DFT results

HMg2P [No. 166]; PBEsol; energy of formation: -0.27 eV per atom
Si3Sn5 [No. 6]; r²SCAN; density: 4.839 g/cm³; mean distance to the nearest neighbour: 2.629 Å; lattice constant a: 7.151 Å; lattice constant b: 4.327 Å; lattice constant c: 7.517 Å; β of the conventional cell: 90.01 °
Cl4KRbRuS2 [No. 119]; r²SCAN (remark: doubtful: two programs disagree under PBEsol); lowest optical phonon at the zone centre (negative if imaginary): -125.9 cm⁻¹
AuCu2Mg [No. 123], on the lattice of AuAgCu2; HSE06; calculated band gap: 0.00 eV
scandium niobate [No. 88]; HSE06+BSE; binding energy of the lowest direct exciton: 0.676 eV; energy of the lowest bright exciton: 4.630 eV; refractive index at 589 nm with excitons: 2.372
Al3Ni2Rh [No. 164]; HSE06; lowest optical phonon at the zone centre (negative if imaginary): 132.5 cm⁻¹
AgCuSc [No. 107]; HISS; calculated band gap: 0.00 eV
chalcopyrite magnesium silicon arsenide [No. 122], -3% biaxial strain in the (110) plane; sX-LDA; calculated band gap: 1.26 eV [lab value: unstrained MgSiAs2 (I-42d): band gap = 1.83 eV]
Ca8N2Bi2TeSe [Amm2]; PBEsol (remark: without LO-TO splitting); top optical phonon: 457 cm⁻¹
AlCo4GaSn2 [No. 47]; PBEsol+SOC; density of states within about 0.2 eV of the Fermi level: 0.435 states/eV per atom; largest spin moment on one atom: 0.653 μB; largest orbital moment on one atom, in size: 0.033 μB
NZr2 [No. 141], +4.5% biaxial strain in the (001) plane; HSEsol; calculated band gap: 0.00 eV
LiTiIrSn [F-43m]; PBEsol; volume: 15.2 Å³ per atom